{"formula": "CdHgZnS3", "sg": "P3m1", "xc": "PBEsol", "incompressibility [GPa]": 65}
{"formula": "cubic LaCu3O4", "sg": "Pm-3n", "xc": "MACE-MPA-0 (machine-learned potential)", "incompressibility [GPa]": 152}
{"formula": "cubic NbCu2Al", "sg": "Fm-3m", "xc": "PBEsol", "incompressibility [GPa]": 166}
{"formula": "monoclinic Cs2SrSnGeTe4", "sg": "Cm", "xc": "SevenNet-0 (machine-learned potential)", "incompressibility [GPa]": 13}
{"formula": "trigonal ZrPt4Se8Te2", "sg": "P3m1", "xc": "r²SCAN+D3(BJ)", "incompressibility [GPa]": 44}
{"formula": "rhombohedral Pt4GeSe5", "sg": "R-3m", "xc": "PET-OMat-S (machine-learned potential)", "incompressibility [GPa]": 107}
{"formula": "tetragonal TaPd6Zn", "sg": "P4/mmm", "xc": "PET-OMat-S (machine-learned potential)", "incompressibility [GPa]": 171}
{"formula": "trigonal Zn3STe2", "sg": "P3m1", "xc": "GAM", "incompressibility [GPa]": 40}
{"formula": "hexagonal RbBaAs", "sg": "P-62m", "case": "on the lattice of KBaAs", "xc": "PBEsol", "incompressibility [GPa]": 32}
{"formula": "hexagonal Mg2RuIn", "sg": "P63/mmc", "xc": "PET-OMAD-S (machine-learned potential)", "incompressibility [GPa]": 83}
{"formula": "monoclinic Ag3Cd2AsO6", "sg": "C2/m", "xc": "r2SCAN", "incompressibility [GPa]": 120}
{"formula": "monoclinic Zr4TiN5", "sg": "C2/m", "xc": "SevenNet-0 (machine-learned potential)", "incompressibility [GPa]": 166}
{"formula": "tetragonal WNi8", "sg": "I4/mmm", "xc": "MACE-MPA-0 (machine-learned potential)", "incompressibility [GPa]": 211}
{"formula": "orthorhombic Na2AuBi", "sg": "Cmcm", "xc": "PET-OMat-S (machine-learned potential)", "incompressibility [GPa]": 24}
{"formula": "CrN", "sg": "I4/mmm", "xc": "BEEF-vdW", "incompressibility [GPa]": 240, "expt.": "CrN (Pnma): bulk modulus 243 GPa (zero-pressure modulus from compression)"}
{"formula": "trigonal Mg5ZnS2Te4", "sg": "P3m1", "xc": "PET-MAD-S 1.6 (machine-learned potential)", "incompressibility [GPa]": 42}
{"formula": "tetragonal Mg3Hg2Te5", "sg": "I-4m2", "xc": "r2SCAN", "incompressibility [GPa]": 39}
{"formula": "Nb2CoNi2Si4", "sg": "P3m1", "xc": "PBEsol", "incompressibility [GPa]": 178}
{"formula": "Fr2ZrH6", "sg": "P-3m1", "xc": "HSE06", "incompressibility [GPa]": 11}
{"formula": "trigonal SrMg2Sb2O8", "sg": "P-3", "xc": "r2SCAN", "incompressibility [GPa]": 71}
{"formula": "Ir3Ge", "sg": "Pm-3m", "xc": "rVV10", "incompressibility [GPa]": 249}
{"formula": "orthorhombic Co7Fe", "sg": "Imm2", "xc": "MACE-MPA-0 (machine-learned potential)", "incompressibility [GPa]": 177}
{"formula": "Ti2Nb3Co5", "sg": "P4/mmm", "case": "on the lattice of Ti2Nb3Ru5", "xc": "PET-OMat-S (machine-learned potential)", "incompressibility [GPa]": 111}
{"formula": "hexagonal UNiGa", "sg": "P-62m", "xc": "r2SCAN", "remark": "doubtful", "incompressibility [GPa]": 111}
{"formula": "tetragonal HfCr3N2", "sg": "P4mm", "xc": "r2SCAN", "remark": "doubtful", "incompressibility [GPa]": 137}
{"formula": "cubic Co7In", "sg": "Fm-3m", "xc": "PBEsol", "remark": "doubtful: two programs disagree under PBEsol", "incompressibility [GPa]": 193}
{"formula": "cubic TiMo3", "sg": "Fm-3m", "xc": "PBEsol", "incompressibility [GPa]": 238}
{"formula": "Au", "xc": "MACE-MPA-0 (machine-learned potential)", "incompressibility [GPa]": 135, "expt.": "bulk modulus 173 GPa"}
{"formula": "monoclinic Mn2FeNi6", "sg": "C2/m", "xc": "SevenNet-0 (machine-learned potential)", "incompressibility [GPa]": 151}
{"formula": "cubic PtCo3Al4", "sg": "Im-3m", "xc": "HISS", "remark": "doubtful", "incompressibility [GPa]": 161}
{"formula": "Mg5RhZn", "sg": "P4/mmm", "xc": "HSE06", "incompressibility [GPa]": 53}
{"formula": "tetragonal Nb5W4Mo", "sg": "P4/mmm", "xc": "HSE06", "incompressibility [GPa]": 249}